DFT results

Q: What does optB86b-vdW give for hexagonal diamond Si (+4.5% equibiaxial strain in (0001)) (remark: without LO-TO splitting)?
A: The top optical phonon is 482 cm⁻¹.
In experiments on unstrained Si (4-layer polytype, P63/mmc), the highest zone-centre phonon is 516 cm⁻¹ (powder, Raman at room temperature).